compound & space group & experiment & functional & net spin moment [Bohr magnetons per atom] \\
\hline
Ag₃PuBr₂F₆ & C2/m & - & r2SCAN+U & 0.25 \\
K₂Pd₂NpSe₄ & C2/m & - & r2SCAN+rVV10 & 0.32 \\
AgCuMnF₆ & P4₂nm & - & r2SCAN+U & 0.33 \\
CaIrBO₅ & P1̄ & - & r2SCAN & 0.00 \\
Ba₂MgPuO₆ & Fm3̄m & - & r2SCAN+U & 0.00 \\
Y₄CoPd₃ & Pmm2 & - & r2SCAN & 0.00 \\
Y5Ir2Bi & I4/mcm & - & r2SCAN & 0.05 \\
Ag₅Pd₂F₁₂ & P1̄ & - & r2SCAN & 0.00 \\
Cs₂BaU₂Se₇ & I4/mmm & - & r2SCAN+rVV10 & 0.00 \\
Ti2AuAl & P4/mmm & - & r2SCAN & 0.00 \\
NiSn(SO4)2 & C2/m & - & r2SCAN+U & 0.00 \\
K3AgHg2F9 & P-3m1 & - & r2SCAN & 0.00 \\
Co₅Ga₃Sn₂ & Cmcm & - & r2SCAN & 0.00 \\
La₅CoZn₂ & Pbam & - & r2SCAN & 0.00 \\
Ba3CrSb2O9 & P-3m1 & - & r2SCAN+U & 0.24 \\
tetragonal MnCuAs & - & - & r2SCAN & 0.00 \\
C₇H₁₁ClCuN₂O & P1̄ & - & r2SCAN+rVV10 & 0.00 \\
TlMgNpCl₆ & P3̄1c & - & r2SCAN+rVV10 & 0.00 \\
Rb₂MnH₆ & Fm3̄m & - & r2SCAN & 0.00 \\
UW4C4 & P4/m & - & r2SCAN & 0.01 \\
Ba11Os4O24 & I41/a & - & r2SCAN & 0.00 \\
PaHTeI & R3m & - & r2SCAN+rVV10 & 0.25 \\
Zn₂CoPoO₆ & C2/c & - & r2SCAN+U & 0.30 \\
VOI2Br & C2/m & - & r2SCAN+rVV10 & 0.08 \\
Cr₃Se₂S₂ & C2/m & - & r2SCAN & 1.43 \\
Co₂HfGe & Cmcm & - & r2SCAN & 0.00 \\
Pb₂Mn₂O₅ & Pnma & - & r2SCAN+U & 0.00 \\
LiWSb₂O₈ & Cmmm & - & r2SCAN+U & 0.00 \\
MnSnTeO6 & P-31c & MnSnTeO6 (chiral trigonal, MnSb2O6 type, P321): saturation moment per atom = 0.5444 μB (powder, 2.5 K, pulsed-field magnetisation) & r2SCAN+U & 0.00 \\
β-Cu2P2O7 & C2/m & - & r2SCAN & 0.00 \\
HgCdNiF₆ & P3̄1c & - & r2SCAN+U & 0.00 \\
Rb₃NaFe₂Cl₈ & C2/m & - & r2SCAN+U+rVV10 & 0.00 \\